Calculated properties

DFT-PBEsol run on Mg3Zn2Te5 (I-4m2) finished: volume per atom = 31.1 A^3/atom
vdW-DF3-opt1 run on CdHg3S3Te (R3m) finished: volume per atom = 27.9 A^3/atom
DFT-PBEsol run on Ga2PbTe4 (C2/m) finished: volume per atom = 32.2 A^3/atom
hybrid DFT (HSE06) run on Be2Pb3S3Se2 (R-3m) finished: density of electronic states g(E) within roughly 0.2 eV on either side of the Fermi level = 0.053 states/eV per atom
MS2 run on Na2LaBiS4 (P2/m) (remark: doubtful) finished: electron effective mass = 0.40 mₑ
DFT-PBEsol run on ScIn2N3 (P-3m1), -2.25% biaxial strain in the (0001) plane, other dimensions held finished: frequency of the lowest Γ-point optical mode (negative values denote imaginary frequencies) = 116.3 cm⁻¹, orientationally averaged electronic relative permittivity ε_r,∞ = 9.160, long-wavelength refractive index n_∞ averaged over polarisation directions = 3.027
GW (G₀W₀@r2SCAN) run on ZrSi2O6 (P-31m) finished: calculated E_g^dir = 6.247 eV
DFT-PBEsol run on Pb5C2Ge3 (R3m), at 4 GPa finished: density of electronic states g(E) within roughly 0.2 eV on either side of the Fermi level = 0.225 states/eV per atom
r2SCAN+D3(BJ) run on RbTaOI2Br2 (C2) finished: calculated band gap = 1.32 eV
DFT (r2SCAN) run on HfRu2Sb2 (I4/mmm) finished: crystallographic density D_x = 10.50 g/cm3, ⟨d_NN⟩ = 2.686 Å, cell length a = 4.287 Å, length of lattice vector c = 10.74 Å, mean bond length between the Sb site and its 5 nearest neighbours = 2.561 Å
HSE06+D3(BJ) run on Ga2Sb2Te5Se (Cm) (remark: doubtful) finished: electron effective mass = 0.31 mₑ
MS-PBEl run on CoNi3 (R-3m) finished: net magnetization = 0.96 Bohr magnetons per atom [expt.: Co0.25Ni0.75 (alloy, fcc, Fm-3m): saturation moment per atom = 0.876 μB (298 K)]
MACE-MPA-0 (machine-learned potential) run on GaBiO4 (Cmmm), +6.75% shear strain between [100] and [001] finished: frequency of the lowest Γ-point optical mode (negative values denote imaginary frequencies) = 105.7 cm⁻¹
DFT (LDA) run on SnS2 (I4/mcm) finished: volume per atom = 21.0 A^3/atom
HISS run on RuB2 (Pmmn), +1% biaxial strain in the (100) plane finished: calculated band gap = 0.00 eV [expt.: unstrained RuB2 (Pmmn): band gap = 0 eV (a metal, no gap)]
PBEsol+DMFT run on Zr4TiZn (P4/mmm) finished: maximum long-time d-shell magnetic moment in the paramagnetic phase = 0.230 Bohr magnetons, max. d-shell μ_inst = 1.663 Bohr magnetons, quasiparticle mass enhancement factor m*/m_b = 1.056